DFT results

With r²SCAN, we obtain for CdTe (cadmium telluride) a mean electron effective mass of 0.09 m_e. Experimentally, it has an electron mass of 0.096 m_e. Calculations on trigonal InGa3TeSe3 [P3m1, #156] (+1.5% biaxial strain in the (0001) plane) with LDA (remark: doubtful: the gap is so narrow that the bands may be crossed or inverted) yield a calculated band gap of 0.06 eV. Calculations on monoclinic Cu2InGaO4 [C2/m, #12] with LAK yield a mean electron effective mass of 0.48 m_e. Calculations on MgH2SO5 [C2/c] with r²SCAN yield a lowest optical phonon at the zone centre (negative if imaginary) of 63.28 cm⁻¹. With MACE-MPA-0 (machine-learned potential), we obtain for tetragonal BaSrNb2O6 [P4/mmm, #123] a bulk modulus of 163 GPa. With GGA-PBEsol, we obtain for tetragonal PbBi [P4/mmm, #123] a density of states within about 0.2 eV of the Fermi level of 0.515 states/eV per atom and a mean Fermi velocity of 11.46 10⁵ m/s. Calculations on rhombohedral AlPN2 [R3m, #160] with MACE-MPA-0 (machine-learned potential) yield a lowest optical phonon at the zone centre (negative if imaginary) of -421.9 cm⁻¹. With rigid-ion Morse (force field), we obtain for SrZnSn2O6 [P4/mmm] (remark: without LO-TO splitting) a highest zone-center phonon frequency of 792 cm-1.